Within N12, the (10-10) surface of magnesium silver chloride (MgAgCl3) (P-31m, no. 162) (t_film = 17.0 Å) (remark: doubtful: it includes the strain energy of another functional's geometry) is found to have a surface energy σ of 0.13 J/m2. BaMnAl3 (Pm-3m) was studied in PBEsol+DMFT, where its largest long-lived d-shell local moment in the paramagnetic state equals 0.334 μ_B, its max. instantaneous d moment equals 1.940 μ_B and its quasiparticle mass enhancement 1/Z equals 1.244. Within HSE06 hybrid DFT, the (010) surface of orthorhombic BCr2 (t_film = 5.5 Å) is found to have a computed band gap of 0.00 eV. Experimentally, bulk BCr2 (Fddd) has a band gap of 0 eV (a metal, no gap). Within optB88-vdW, a neutral Ge-on-Nb antisite (site 2 of 4) in Ti2Nb8Ge3Si3 (P1) (32-atom cell, from the pure elements) (remark: doubtful: it includes the strain energy of another functional's geometry) is found to have an energy of formation of 1.94 eV. Within rev-vdW-DF2, the (010) surface of La2PtPd2 (Immm) (13.3 Å film) (remark: doubtful: it includes the strain energy of another functional's geometry) is found to have a surface energy σ of 1.13 J/m2. The (11-20) surface of strontium silver phosphide (SrAgP) (P6_3/mmc, no. 194) (t_film = 6.5 Å) was studied in HISS, where its computed direct band gap equals 0.917 eV. Within N12, a Mn-for-Bi substitution (MnBi) in Bi2Sb2SeTe5 (C2/m, no. 12) (1 out of 6) is found to have a computed max. energy gap near EF of 0.330 eV and a computed gap between the highest occupied and lowest unoccupied levels of 0.000 eV. Within TASK, MoAs2 (P21) is found to have an electronic DOS in a window of about ±0.4 eV centered on the Fermi energy of 0.202 states/eV per atom. The (100) surface of Pd-Cu-In compound Pd8Cu2In (C2/m, no. 12) (t_film = 6.6 Å) was studied in DFT (PBEsol), where its work function φ equals 4.92 eV. A Ni-for-In substitution (NiIn) in monoclinic Ge2In2O7 (1 out of 6) was studied in HSE06 hybrid DFT, where its computed max. energy gap near EF equals 1.726 eV, its computed gap between the highest occupied and lowest unoccupied levels equals 1.478 eV, its total magnetic moment per cell equals 1 μ_B and its max. atomic spin moment ms equals 1.075 μ_B. When undoped Ge2In2O7 (C2/m) is measured, the band gap is 4.43 eV. Nb substituting for Mo (site 2 of 2) in TaMo3Se8 (Imm2) (1 in 6) was studied in rVV10, where its substitution energy E_sub equals -0.58 eV. The (010) surface of tungsten molybdenum carbide (W4Mo2C3) (Cm, no. 8) (t_film = 13.5 Å) was studied in r2SCAN meta-GGA, where its average nearest-neighbour interatomic distance equals 2.078 angstrom, its slab thickness between the outermost nuclei equals 12.10 angstrom and its min. internuclear distance equals 1.992 angstrom. Within vdW-DF3-opt2, the Ba-Pd-Bi compound Ba5Pd2Bi (Fmmm, no. 69) is found to have an electronic DOS in a window of about ±0.4 eV centered on the Fermi energy of 0.837 states/eV per atom. Within vdW-DF2, P substituting for S (site 2 of 3) in Zr2TiS6 (P-3m1) (1 in 24) (remark: doubtful: the moment doesn't fit the electron count, so bands are partly filled on this k-mesh) is found to have a total magnetic moment per cell of 0.569 μ_B and a max. atomic spin moment ms of 0.094 μ_B. A neutral Ti-on-Ba antisite defect (TiBa) in barium titanium ruthenium oxide (Ba2TiRuO6) (P4/mmm, no. 123) (supercell size: 30 atoms) was studied in DFT (PBEsol) (remark: doubtful: the cells may be in different spin or electronic states, so their differences needn't come from the stated change), where its electronic DOS in a window of about ±0.4 eV centered on the Fermi energy equals 0.305 states/eV per atom, its total magnetic moment per cell equals 1.525 μ_B and its max. atomic spin moment ms equals 0.577 μ_B. Within rMS-RPBEl, W substituting for Am in RbAmCO5 (P63/mmc) (1 in 6) (remark: doubtful: it includes the strain energy of another functional's geometry) is found to have a substitution energy E_sub of 4.80 eV.